Within PET-OMAD-S (machine-learned potential), rhombohedral ordered In0.8Ga0.2P0.6Sb0.4 [R3m] (ε_biax = +1.6% in the (11-20) plane, all other strains zero) (remark: without LO-TO splitting) is found to have a highest Γ-point phonon frequency of 300 cm^-1. tetragonal FrCsAt2 [P4/mmm] was studied in PET-MAD-S 1.6 (machine-learned potential) (remark: without LO-TO splitting), where its highest Γ-point phonon frequency equals 52 cm^-1. tetragonal Li4Rh4PbSi3 [I4mm] was studied in r2SCAN (remark: without LO-TO splitting), where its highest Γ-point phonon frequency equals 425 cm^-1. Within PBEsol, tetragonal Ca4BiTe2Cl [I4/mmm] (remark: without LO-TO splitting) is found to have a highest Γ-point phonon frequency of 189 cm^-1. Within GFN1-xTB (tight binding), In2PAs [R-3m] (remark: without LO-TO splitting) is found to have a highest Γ-point phonon frequency of 376 cm^-1. trigonal MgHg2Zn3S6 [P3m1] (1.5 GPa) was studied in HSE06 (remark: without LO-TO splitting), where its highest Γ-point phonon frequency equals 397 cm^-1. Within r2SCAN, tetragonal MgAg2SiS4 [I-42m] (1 GPa) (remark: without LO-TO splitting) is found to have a highest Γ-point phonon frequency of 512 cm^-1. Within MACE-MPA-0 (machine-learned potential), Eu2PdCuP2 [P-6m2] (on the lattice of Ca2PdCuP2) (remark: without LO-TO splitting) is found to have a highest Γ-point phonon frequency of 318 cm^-1. trigonal zinc(II) oxide (ZnO) [P3m1] ((0001) biaxial strain, ε = +1.2%) was studied in PET-OMat-S (machine-learned potential) (remark: without LO-TO splitting), where its highest Γ-point phonon frequency equals 512 cm^-1. Experimentally, ZnO (P63mc) has a highest zone-centre phonon of 552 cm⁻¹ (the silent B1 mode, at 10 K, by inelastic neutron scattering, on a single crystal). half-Heusler HfPtPb [F-43m] was studied in PET-OMat-S (machine-learned potential) (remark: without LO-TO splitting), where its highest Γ-point phonon frequency equals 145 cm^-1. orthorhombic GeSiC [Imm2] ([100] axis strained by +3%, remaining dimensions unchanged) was studied in PBEsol (remark: without LO-TO splitting), where its highest Γ-point phonon frequency equals 641 cm^-1. Within vdW-DF2, VNO2F6 [Cmmm] (remark: without LO-TO splitting) is found to have a highest Γ-point phonon frequency of 2186 cm^-1.